Simulation summary

tetragonal barium gold oxide BaAu2O2 (I4_1/amd, no. 141) by r2SCAN meta-GGA → bulk modulus K 70 GPa
rhombohedral B1 Cs7 O12 Pb7 (R3, no. 146) by r²SCAN+rVV10 → bulk modulus K 22 GPa
TcTe2O6 (Pmmn) by r2SCAN meta-GGA → bulk modulus K 67 GPa
orthorhombic copper aluminum oxide CuAlO3 (Fddd, no. 70) by r²SCAN+U → bulk modulus K 161 GPa
trigonal chromium thiobromide (CrSBr) (P-3m1, no. 164) by r²SCAN+rVV10 → bulk modulus K 35 GPa [experiment: CrSBr (Pmmn): bulk modulus 17.15 GPa (powder)]
ZnCO3·5H2O (P-1) by r²SCAN+rVV10 → bulk modulus K 26 GPa
Mn9Rh9C2 (P42/m) by r2SCAN meta-GGA → bulk modulus K 189 GPa
hexagonal tantalum beryllium boride TaBeB (P-62m, no. 189) by r2SCAN meta-GGA → bulk modulus K 236 GPa
W5Si3-type Cr5Si3, non-spin-polarized by r2SCAN meta-GGA → bulk modulus K 247 GPa
rhombohedral B6 Sb1 (R-3m, no. 166) by r2SCAN meta-GGA → bulk modulus K 167 GPa
Co3Rh4Pt (P-6m2) by r2SCAN meta-GGA → bulk modulus K 243 GPa
orthorhombic silver nickel oxide AgNiO3 (Cmmm, no. 65) by r2SCAN meta-GGA → bulk modulus K 191 GPa
NaMgAlIrO6 (R3) by r²SCAN+rVV10 → bulk modulus K 148 GPa
tetragonal ordered Mg0.25Hg0.25Zn0.5S (I-4, no. 82) by r2SCAN meta-GGA → bulk modulus K 68 GPa
rhombohedral titanium nitride Ti3N2 (R-3c, no. 167) by r2SCAN meta-GGA → bulk modulus K 241 GPa
rhombohedral Be12 C5 Mg1 N2 (R-3m, no. 166) by r2SCAN meta-GGA → bulk modulus K 202 GPa
trigonal ordered Mg0.5Zn0.5O (P3m1, no. 156) by r2SCAN meta-GGA → bulk modulus K 137 GPa
trigonal Al1 F7 Se1 (P3, no. 143) by r2SCAN meta-GGA → bulk modulus K 13 GPa
rhombohedral Sb1 Sn1 Te1 (R-3m, no. 166) by r²SCAN+rVV10 → bulk modulus K 29 GPa
monoclinic lithium copper iron oxide Li2CuFeO4 (P2/c, no. 13) by r²SCAN+U → bulk modulus K 111 GPa
monoclinic Bi1 Fr3 K1 Pt2 Sb3 (Pm, no. 6) by r²SCAN+rVV10 → bulk modulus K 17 GPa
tetragonal zinc cobalt manganese oxide ZnCoMn2O4 (I-42m, no. 121) by r²SCAN+U → bulk modulus K 132 GPa
Sr2La3Ti2V2N10 (I4/mmm) by r2SCAN meta-GGA → bulk modulus K 143 GPa
hexagonal scandium nitride Sc3N (P6_322, no. 182) by r2SCAN meta-GGA → bulk modulus K 92 GPa
tetragonal Al2 Cu1 N4 P1 (I-42m, no. 121) by r2SCAN meta-GGA → bulk modulus K 219 GPa
marcasite-type osmium ditelluride by r2SCAN meta-GGA → bulk modulus K 130 GPa
Fe2MoO6 (P63/m) by r²SCAN+U → bulk modulus K 98 GPa
orthorhombic manganese aluminum silicide MnAlSi (Fdd2, no. 43) by r2SCAN meta-GGA → bulk modulus K 119 GPa
tetragonal zirconium tantalum nitride Zr4TaN4 (I4/m, no. 87) by r2SCAN meta-GGA → bulk modulus K 244 GPa
orthorhombic beryllium nickel oxide Be4NiO5 (Pmn2_1, no. 31) by r2SCAN meta-GGA → bulk modulus K 216 GPa
tetragonal Hf-Co-Pd-Sn compound Hf4CoPd5Sn4 (P-42m, no. 111) by r2SCAN meta-GGA → bulk modulus K 145 GPa
trigonal iron monosulfide (FeS) (P321, no. 150) by r2SCAN meta-GGA → bulk modulus K 94 GPa [experiment: FeS (phase not stated): bulk modulus 73 GPa]